First-principles data

Within r2SCAN+rVV10, Zr2N(2 2 1) [P4_2/mnm] is found to have a WF of 3.24 eV.
In the lab, FeSi2 (Cmce) shows a work function of 4.7 eV (film, ultraviolet photoelectron spectroscopy). FeSi2(1 1 1) [Fm-3m] was studied in r²SCAN, where its WF equals 5.08 eV.
TaPd5(1 1 -2) [C2/m] was studied in r²SCAN, where its WF equals 4.81 eV.
Within r²SCAN, MoNiP2(11-28) [P6_3/mmc] (NSP calculation) is found to have a WF of 4.84 eV.
ThHf2N3(10-13) [P-3m1] was studied in r²SCAN, where its WF equals 2.66 eV.
Within r²SCAN, La4Ir(1 0 3) [I4_1/amd] is found to have a WF of 2.66 eV.
Nb5W3(1 0 4) [P4/mmm] was studied in r²SCAN, where its WF equals 4.66 eV.
NbGaSi(1 1 0) [Fdd2] was studied in r²SCAN, where its WF equals 4.40 eV.
Ti4Cd2N(1 0 0) [Fd-3m] was studied in r²SCAN, where its WF equals 3.68 eV.
Within r²SCAN, the (101) surface of ScZr4N4 [C2/m] is found to have a WF of 2.93 eV.
Within r²SCAN, the (001) surface of Nb2NiP [P21/m] (no spin) is found to have a WF of 3.05 eV.
When Zr (P63/mmc) is measured, the work function is 4.1 eV (thermionic emission). Within r²SCAN, α-Zr(20-21) is found to have a WF of 3.70 eV.
Within r2SCAN+rVV10, SrRhBi2(2 0 1) [P4/nmm] is found to have a WF of 3.79 eV.
In experiments on Ca (fcc, Fm-3m), the work function is 2.9 eV. Within r2SCAN+rVV10, fcc Ca(1 1 0) is found to have a WF of 2.91 eV.
Within r²SCAN, Hf2Rh3Cd(1 1 0) [P4/mmm] is found to have a WF of 4.40 eV.
Within r²SCAN, WAlB MAB phase(0 1 0) is found to have a WF of 3.37 eV.